Within GGA-PBEsol, fluorite TiO2 (Fm-3m) (at 6 GPa) is found to have a cell volume per atom of 8.9 Å^3/atom. When TiO2 (P42/mnm) at ambient pressure is measured, the volume is 10.41 Å³/atom (diffraction). Within PET-OMAD-S (machine-learned potential), monoclinic NiAl2In (P2/m) (+1.2% (001) biaxial strain) is found to have an E(ε) − E(0) of 1.654 meV atom⁻¹ and an average in-plane normal stress (+ tensile, − compressive) of 1.331 GPa. monoclinic Li2AgAl3O6 (C2/m) was studied in PBE+D3(BJ) (remark: doubtful), where its direction-averaged hole mass m_h (harmonic mean) equals 3.841 m₀. HfTiNbN3 (P3m1) was studied in GGA-PBE (remark: doubtful: it includes the strain energy of another functional's geometry), where its E_f equals -1.45 eV/atom. Within LAK, ScBi2GaO6 (R3) (on the lattice of ScBi2AlO6) is found to have a calculated electronic band gap of 3.64 eV. monoclinic Hf2ZrSiO8 (P2) was studied in r²SCAN, where its calculated minimum direct energy gap equals 4.204 eV. A sheet of GaSe (+1.5% uniaxial strain along a shortest lattice vector) was studied in GLLB-SC, where its electron effective mass m* equals 0.17 m₀. Within GW (G₀W₀@PBEsol), rhombohedral LiAlO2 (R3m) is found to have a calculated minimum direct energy gap of 7.878 eV. Within LDA, orthorhombic Li5PS4Cl2 (Amm2) (+1.5% axial strain along [010] at fixed cross-section) is found to have an E(ε) − E(0) of 0.416 meV atom⁻¹ and a σ_uniaxial (tensile > 0) of 0.851 GPa. Within GFN1-xTB (tight binding), wurtzite BP (-1% (0001) biaxial strain) is found to have a cell volume per atom of 11.8 Å^3/atom. As measured, unstrained BP (F-43m) has a volume of 11.68 Å³/atom (diffraction). Within GGA-PBEsol, trigonal Ge6Si5C (P3m1) (pressurized to 20 GPa) is found to have a unit-cell edge length a of 3.571 Å, a cell length c of 18.19 Å, a mass density of 4.861 g/cm^3, an average nearest-neighbour interatomic distance of 2.182 Å, a shortest Si–X distance (X in the first shell) of 2.096 Å and a d_max from Si to its first coordination shell of 2.277 Å. tetragonal HgCuAs (P4/nmm) (pressurized to 1.5 GPa) was studied in PET-OMAD-S (machine-learned potential), where its cell volume per atom equals 17.5 Å^3/atom. Within r²SCAN, tetragonal Ge2HfTiO6 (I4mm) is found to have an E_f of -2.36 eV/atom. orthorhombic ordered PbTe0.5Se0.5 (Pmc2_1) was studied in r2SCAN+rVV10, where its calculated electronic band gap equals 0.58 eV. In the lab, PbTe0.5Se0.5 (alloy, Fm-3m) shows a band gap of 0.3 eV (300 K, optical gap). Within GGA-PBEsol, tetragonal Co2ZrSi2 (I4/mmm) is found to have a c-axis resistivity–mean free path product of 8.260 10⁻¹⁶ Ω m². Within GGA-PBE, orthorhombic CdP2 is found to have an E_f of -0.16 eV/atom. Within PET-OMat-S (machine-learned potential), tetragonal ordered Cd0.5Zn0.5Te (P-4m2) (+2.4% (110) biaxial strain) is found to have an E(ε) − E(0) of 5.429 meV atom⁻¹ and an average in-plane normal stress (+ tensile, − compressive) of 1.089 GPa. monoclinic Ti3Si3N8 (Pm) was studied in GGA-PBE, where its mass density equals 3.271 g/cm^3, its average nearest-neighbour interatomic distance equals 1.792 Å, its unit-cell edge length a equals 7.966 Å, its unit-cell parameter b equals 3.056 Å, its cell length c equals 8.084 Å and its lattice parameter β (conventional cell) equals 118.7 deg. tetragonal ordered Ga0.5Al0.5Sb (P-4m2) (+3% [110] uniaxial strain) was studied in TPSS, where its lowest zone-center optical phonon frequency (negative if imaginary) equals 65.33 cm^-1. Within PET-OMat-S (machine-learned potential), orthorhombic Ag12Sn3Sb (Pmm2) is found to have a Voigt–Reuss–Hill shear modulus of 16.47 GPa, a VRH-averaged elastic modulus E of 46.00 GPa, a ν (Hill average) of 0.396, a longitudinal sound speed in the polycrystalline material of 3.192 km/s, a transverse sound velocity v_t of the polycrystalline aggregate of 1.323 km/s and a θ_D from the mean sound velocity of 165.4 K. trigonal MgBe2N2 (P-3m1) was studied in GGA-PBEsol, where its calculated minimum direct energy gap equals 5.045 eV. zinc-blende InP (F-43m) (+1% biaxial strain in the (001) plane) was studied in WC, where its calculated minimum direct energy gap equals 0.432 eV. In experiments on unstrained InP (F-43m), the band gap is 1.3 eV (300 K). rhombohedral CrRu3Si4 (R3) was studied in PET-OMat-S (machine-learned potential), where its E_f equals -0.52 eV/atom. orthorhombic ZrHf2NbN4 (Cmmm) (-1.2% [010] uniaxial strain) was studied in MACE-MPA-0 (machine-learned potential), where its cell volume per atom equals 11.6 Å^3/atom. trigonal Al2InGaO6 (P-3m1) (+1.6% (0001) biaxial strain) was studied in GGA-PBE, where its E(ε) − E(0) equals 5.727 meV atom⁻¹ and its average in-plane normal stress (+ tensile, − compressive) equals 5.505 GPa. Within HSE, rhombohedral GaP (R-3m) ((11-20) plane strained biaxially by +1%, remaining dimensions unchanged) is found to have a calculated electronic band gap of 1.40 eV. Experiment gives unstrained GaP (phase not stated) a band gap of 2.24 eV (indirect, approximate). monoclinic W2NbCN2 (Pm) was studied in rev-vdW-DF2, where its density of states within about 0.4 eV of the Fermi energy equals 0.378 states/eV per atom. orthorhombic HfSiO4 (Fmmm) (-0.8% [010] uniaxial strain) was studied in r²SCAN, where its E(ε) − E(0) equals 0.344 meV atom⁻¹ and its σ_uniaxial (tensile > 0) equals -0.440 GPa. BaSr2Hf3O9 (P4/mmm) was studied in GGA-PBE, where its calculated minimum direct energy gap equals 4.033 eV. Within GGA-PBE, LaAgO2 (P-6m2) is found to have a cell volume per atom of 18.4 Å^3/atom. Within GGA-PBEsol, cubic Cr4CN3 (Pm-3m) (remark: not the ground state; doubtful) is found to have a total magnetic moment per atom of 0.73 μB per atom. Within optB88-vdW, CdI2-type PtSe2 (-0.75% (0001) biaxial strain) (remark: doubtful: it relaxed to a cell whose proportions differ from the given one's by over 8%) is found to have a cell volume per atom of 21.9 Å^3/atom. Experimentally, unstrained PtSe2 (P-3m1) has a volume of 20.18 Å³/atom (diffraction).